Computed values

formula & space group & observed & theory & result \\
\hline
RuVSe & F$\bar{4}$3m, no. 216 & - & r²SCAN & magnetic moment 0.33 μB per atom \\
Li$_2$Ca$_2$La$_2$Te$_5$ & Imm2, no. 44 & - & GGA-PBE & magnetic moment 0.00 μB per atom \\
K$_2$Ta$_2$WO$_9$ & P4mm, no. 99 & - & r²SCAN & magnetic moment 0.00 μB per atom \\
Y2AlGe2 & Immm & - & r²SCAN & volume 21.4 Å³ per atom \\
(H3O)4K3Li(SO4)4 & P1 & - & r2SCAN+rVV10 & formation energy -1.49 eV per atom \\
Os$_2$TiSi & Fm$\bar{3}$m, no. 225 & - & GGA-PBE & formation energy -0.60 eV per atom \\
NaCo₃S₅ & Cmcm, orthorhombic & - & HSE & computed band gap 0.00 eV \\
K$_4$ZnAs$_2$ & R$\bar{3}$m, no. 166 & volume = 36.67 Å³/atom (293 K, diffraction) & r2SCAN+rVV10 & volume 35.7 Å³ per atom \\
KMn3AsS2 & Immm & - & r²SCAN & volume 24.5 Å³ per atom \\
PbU$_2$O$_4$F$_4$ & C2/m, no. 12 & - & r2SCAN+rVV10 & density 7.97 g/cm³; energy above competing phases 29 meV/atom; cohesive energy 6.06 eV/atom \\
NaCu2AlP2 & Ibam & - & HSE & computed band gap 1.70 eV \\
AgInSiTe$_4$ & I$\bar{4}$, no. 82 & - & HSE & computed band gap 2.07 eV \\